Q: What does PBEsol+U+SOC give for Cu2GaBiO6 (R3)?
A: The theoretical bandgap is 0.00 eV.

Task: estimate the PBEsol result for Sn2Ge3C (P3m1) (under biaxial strain of -1.2% in the (10-10) plane).
Answer: theoretical bandgap 0.00 eV

Task: estimate the DD-r²SCANH result for zinc-blende GaN (sheared by +1.2% between the [110] and [001] axes).
Answer: theoretical bandgap 3.29 eV
Experimentally, unstrained GaN (zincblende, F-43m) has a band gap of 3.23 eV (298 K).

Task: estimate the r²SCAN+D3(BJ) result for ordered Zn0.25Hg0.75Se (Amm2).
Answer: theoretical bandgap 0.00 eV

Q: What does LDA give for Zn2F3I (Cm)?
A: The theoretical bandgap is 2.97 eV.

Q: What does HSE06 give for InAl2NSb2 (Cm)?
A: The theoretical bandgap is 0.00 eV.

Q: What does HSE06 give for CaRuO4 (I41/a) (-0.5% biaxial strain in the (001) plane)?
A: The theoretical bandgap is 2.04 eV.

Q: What does HSE06 give for LaInO3 (P6_3/mmc) (-1% axial strain in the [11-20] direction)?
A: The theoretical bandgap is 3.67 eV.

Q: What does HSE06 give for Al2O3 (R-3)?
A: The theoretical bandgap is 7.94 eV.
As measured, Al2O3 (R-3c) has a band gap of 8.8 eV.

Task: estimate the DSH result for CaMgF4 (I4_1/a).
Answer: theoretical bandgap 13.29 eV

Task: estimate the MN15 result for Li2TeIBr5 (Cm).
Answer: theoretical bandgap 4.14 eV

Q: What does HSE06 give for PdSiS3 (C2/m)?
A: The theoretical bandgap is 2.33 eV.

Q: What does B3PW91 give for Mg2TiO4 (Imma)?
A: The theoretical bandgap is 5.47 eV.

Q: What does RS-DDH+SOC give for Ba3Ti2O7 (Fmm2)?
A: The theoretical bandgap is 4.26 eV.

Q: What does AM05+SOC give for Sc4Sb3S (Cmmm)?
A: The theoretical bandgap is 0.00 eV.

Task: estimate the r2SCAN result for HfSiCSn (P3m1).
Answer: theoretical bandgap 0.00 eV